Simulation summary

Na2Sb2Th [P-3m1, trigonal] was studied in SOGGA11, where its volume equals 32.6 Å³ per atom. B2In [P6/mmm, hexagonal] was studied in r2SCAN, where its volume equals 11.8 Å³ per atom. In the lab, C2N4O4S3 (C2/c) at ambient pressure shows a volume of 15.61 Å³/atom (293 K, diffraction). Within r2SCAN+D3(BJ), C2N4O4S3 [C2/c, monoclinic] (at 4.5 GPa) is found to have a volume of 12.4 Å³ per atom. Within SevenNet-l3i5 (machine-learned potential), Zr3AlO [Cmcm] is found to have a volume of 17.9 Å³ per atom. Within r2SCAN, Au2CaSn7 [I4/mmm, tetragonal] (+2.25% uniaxial strain along [001]) is found to have a volume of 26.4 Å³ per atom. Within MACE-MPA-0 (machine-learned potential), CdCu2O4Si [Ama2, orthorhombic] is found to have a volume of 12.6 Å³ per atom. Within HSE06, Pt2Sn5 [R-3m, rhombohedral] is found to have a volume of 23.6 Å³ per atom. Within SevenNet-l3i5 (machine-learned potential), Rb2MnBr4 [Fmmm] (-1% uniaxial strain along [001]) is found to have a volume of 35.7 Å³ per atom. Within r2SCAN, GaPt2Sc3 [Immm, orthorhombic] (+0.5% biaxial strain in the (010) plane) is found to have a volume of 18.9 Å³ per atom. GeNi3SiTi [P-6m2, hexagonal] was studied in r2SCAN, where its volume equals 12.4 Å³ per atom. FeInPt6 [P4/mmm, tetragonal] was studied in r2SCAN, where its volume equals 15.5 Å³ per atom. Within GFN1-xTB (tight binding), AlGa2In4P7 [R3m, rhombohedral] is found to have a volume of 24.3 Å³ per atom. Within optB88-vdW, GeLuPt3 [P4mm, tetragonal] is found to have a volume of 19.1 Å³ per atom. Measurements on Cr5RbS8 (C2/m) find a volume of 18.40 Å³/atom (diffraction). Cr5RbS8 [C2/m, monoclinic] was studied in PBEsol, where its volume equals 18.1 Å³ per atom. K2LiS6Yb3 [C2/m, monoclinic] was studied in HSE12, where its volume equals 24.4 Å³ per atom. When SiO2 (P43212) is measured, the volume is 13.34 Å³/atom (diffraction). keatite (silicon dioxide) [P4_32_12, tetragonal] was studied in PBEsol, where its volume equals 14.3 Å³ per atom.